compound & symmetry & method & V/N [Å³/atom] & measured \\
\hline
cubic MgLu2O4 & Fd-3m, cubic & r2SCAN meta-GGA & 14 & - \\
triclinic Bi2SiTeO8 & P-1, triclinic & r2SCAN+rVV10 & 12 & - \\
orthorhombic InCd3 & Cmcm, orthorhombic & r2SCAN+rVV10 & 23 & - \\
monoclinic SnCa4Sr2GeS8 & Cm, monoclinic & r2SCAN+rVV10 & 24 & - \\
MoB2 & R-3m & vdW-DF3-opt2 & 10 & MoB2 (P6/mmm): volume 8.14 Å³/atom (diffraction) \\
trigonal Be2BAsSeS & P3m1, trigonal & r2SCAN meta-GGA & 15 & - \\
rhombohedral Hf2CaO2N2 & R-3m, rhombohedral & rev-vdW-DF2 & 14 & - \\
monoclinic WO3 & C2, monoclinic & r2SCAN meta-GGA & 14 & WO3 (P21/c): volume 13.22 Å³/atom (diffraction) \\
monoclinic Mg5CuO6 & C2, monoclinic & r2SCAN+U & 9 & - \\
ilmenite KSbO3 & - & r2SCAN+rVV10 & 15 & volume 15.11 Å³/atom (diffraction) \\
Mo4Ga3Al17 & P321 & r2SCAN meta-GGA & 15 & - \\
cubic Al3Ga4Sr4Ge16 & P-43n, cubic & r2SCAN meta-GGA & 23 & - \\
triclinic La3CI6 & P-1, triclinic & r2SCAN meta-GGA & 47 & - \\
cubic Ti4Pd3CaO12 & Im-3, cubic & r2SCAN meta-GGA & 11 & volume 10.54 Å³/atom (300 K, diffraction) \\
tetragonal GaCuGeSiAs4 & I-4, tetragonal & HSE06 hybrid DFT & 22 & - \\
monoclinic SnPb3Ge4Te8 & Cm, monoclinic & r2SCAN+rVV10 & 30 & - \\